wolframite InTaO4 (P2/c), +1% uniaxial strain along [010] by r²SCAN -> E(ε) − E(0) 0.636 meV atom⁻¹, applied uniaxial stress (σ > 0 for tension) 1.683 GPa
HfFeIrIn (#216), (110) plane strained biaxially by +2.4%, remaining dimensions unchanged by GGA-PBEsol -> computed bandgap energy 0.00 eV
ZrWIr6 (#187) by HSE -> E_form -0.67 eV per atom
In2BiTe (#166) by GGA-PBEsol -> frequency of the lowest Γ-point optical mode (negative values denote imaginary frequencies) 69.38 cm⁻¹
B2 RhAl, -1% [110] uniaxial strain by GGA-PBEsol -> frequency of the lowest Γ-point optical mode (negative values denote imaginary frequencies) 282.4 cm⁻¹
hexagonal Be3N2 by HSE -> lattice parameter a 2.828 angstrom, c-axis lattice parameter 9.698 angstrom, crystallographic density D_x 2.721 g/cc, average distance from each atom to its closest neighbor 1.680 angstrom, distance from beryllium to the closest atom in its first coordination shell 1.633 angstrom, longest Be–neighbour distance in the first coordination sphere 1.800 angstrom [experiment: a = 2.841, c = 9.693 Å (hexagonal high-temperature form), density 2.71 g/cm³ (β, hexagonal, theoretical density)]
Sn3Ge2Si3 (P3m1), at 0.5 GPa by OFR2 -> V/N 25.4 Å³ per atom
Sn3O4 (#14), +2.4% equibiaxial strain in (100) by TASK -> computed bandgap energy 3.06 eV [experiment: Sn3O4 (P21/c): band gap 2.46 eV (powder, nanostructure, UV-vis diffuse reflectance)]
K2BaMnBr6 (#164) by HSE -> highest zone-center phonon frequency of the computed cell 184.8 cm⁻¹, highest spin magnetic moment among all atomic sites 4.669 Bohr magnetons
ordered FrBa0.5Sr0.5F3 (#225) by DD-RSH-CAM -> computed bandgap energy 11.13 eV
HfTa2Nb3C6 (P4mm) by SCAN+rVV10 (remark: doubtful: it includes the strain energy of another functional's geometry) -> E_form -0.73 eV per atom
chalcopyrite BeSiAs2 by GGA-PBEsol -> Voigt–Reuss–Hill shear modulus 58.25 GPa, E_Hill 141.3 GPa, C11 138.6 GPa, C12 53.55 GPa, C13 53.46 GPa, C33 141.0 GPa